{"formula": "MgGe2O5", "sg": "Cmcm", "case": "at 5 GPa", "xc": "MACE-MPA-0 (machine-learned potential)", "volume [Å³ per atom]": 11}
{"formula": "ordered Hf0.25Zr0.75O2", "sg": "P-4m2", "xc": "AM05", "volume [Å³ per atom]": 11}
{"formula": "ordered In0.5Ga0.5N", "sg": "P3m1", "case": "-4.5% uniaxial strain along [1-100]", "xc": "DFT-LDA", "volume [Å³ per atom]": 13}
{"formula": "NbVO4", "sg": "Cmmm", "xc": "vdW-DF2", "volume [Å³ per atom]": 12}
{"formula": "Li2O", "sg": "Fm-3m", "case": "at 8 GPa", "xc": "r2SCAN meta-GGA", "volume [Å³ per atom]": 7, "expt.": "Li2O (Fm-3m) at ambient pressure: volume = 8.18 Å³/atom (diffraction)"}
{"formula": "Ge2CO6", "sg": "C222", "xc": "GGA-PBEsol", "volume [Å³ per atom]": 13}
{"formula": "NaScZr2O6", "sg": "Amm2", "xc": "GGA-PBE", "volume [Å³ per atom]": 14}
{"formula": "ordered Ga0.25Al0.75As", "sg": "Pm", "xc": "GFN1-xTB (tight binding)", "volume [Å³ per atom]": 22}
{"formula": "cubic BTO", "xc": "GGA-PBE", "volume [Å³ per atom]": 13, "expt.": "volume = 12.86 Å³/atom (diffraction)"}
{"formula": "AuCuPtSn", "sg": "F-43m", "xc": "revPBE", "volume [Å³ per atom]": 17}
{"formula": "SnZrS2", "sg": "R-3m", "case": "at 0.5 GPa", "xc": "GGA-PBEsol", "volume [Å³ per atom]": 21}
{"formula": "InAlAsSb", "sg": "P3m1", "case": "+1.5% biaxial strain in the (10-10) plane", "xc": "DFT-LDA", "volume [Å³ per atom]": 28}
{"formula": "Sn2Si4C5Ge", "sg": "Pm", "case": "-1.2% uniaxial strain along [100]", "xc": "PET-OMAD-S (machine-learned potential)", "volume [Å³ per atom]": 13}
{"formula": "CsCl-type lithium auride", "xc": "GGA-PBE", "volume [Å³ per atom]": 15}
{"formula": "W", "sg": "Im-3m", "xc": "r2SCAN meta-GGA", "volume [Å³ per atom]": 16, "expt.": "volume = 15.85 Å³/atom (diffraction)"}
{"formula": "GeTiO3", "sg": "Amm2", "xc": "GGA-PBE", "volume [Å³ per atom]": 13}
{"formula": "Ba3HfSn2O9", "sg": "P4/mmm", "xc": "MACE-MPA-0 (machine-learned potential)", "volume [Å³ per atom]": 15}
{"formula": "Cu2InGaSe4", "sg": "I-4", "case": "+1.5% biaxial strain in the (110) plane", "xc": "PET-OMAD-S+D3(BJ) (machine-learned potential)", "volume [Å³ per atom]": 22}
{"formula": "tetragonal strontium nickel tungstate", "case": "at 10 GPa", "xc": "PET-OMat-S (machine-learned potential)", "volume [Å³ per atom]": 12, "expt.": "Sr2NiWO6 (I4/m) at ambient pressure: volume = 12.22 Å³/atom (diffraction)"}
{"formula": "Cd4HfSnO8", "sg": "P2/m", "xc": "SevenNet-l3i5 (machine-learned potential)", "volume [Å³ per atom]": 13}
{"formula": "Ti3Zn", "sg": "Pmm2", "case": "-0.75% biaxial strain in the (001) plane", "xc": "GGA-PBE", "volume [Å³ per atom]": 16}
{"formula": "CsTlOs4O12", "sg": "I-4m2", "xc": "r2SCAN meta-GGA", "volume [Å³ per atom]": 14}
{"formula": "BaPbSr2Hf4O12", "sg": "I4/mmm", "case": "at 15 GPa", "xc": "GGA-PBE", "volume [Å³ per atom]": 13}
{"formula": "Co3Cu3Sn2", "sg": "R-3m", "xc": "GGA-PBE", "volume [Å³ per atom]": 14}
{"formula": "In2Ga2Al3P7", "sg": "I-4m2", "xc": "SevenNet-l3i5 (machine-learned potential)", "volume [Å³ per atom]": 22}
{"formula": "GaAlBAs3", "sg": "P3m1", "xc": "GGA-PBE", "volume [Å³ per atom]": 20}
{"formula": "MnZnCo4O8", "sg": "F-43m", "xc": "PBE+U", "volume [Å³ per atom]": 10}
{"formula": "SnSi2", "sg": "Cm", "xc": "GFN1-xTB (tight binding)", "volume [Å³ per atom]": 25}
{"formula": "TiMoSi2", "sg": "Pmm2", "case": "-1.5% biaxial strain in the (001) plane", "xc": "MACE-MPA-0 (machine-learned potential)", "remark": "doubtful: it relaxed to a cell whose proportions differ from the given one's by over 8%", "volume [Å³ per atom]": 14}
{"formula": "Al5InN6", "sg": "P31m", "xc": "PET-OMAD-S (machine-learned potential)", "volume [Å³ per atom]": 11}
{"formula": "Ga3Sb2N", "sg": "Cc", "xc": "PET-OMat-S (machine-learned potential)", "volume [Å³ per atom]": 22}
{"formula": "Cd4P6ICl", "sg": "C2", "case": "-1.6% biaxial strain in the (010) plane", "xc": "GGA-PBE", "volume [Å³ per atom]": 24}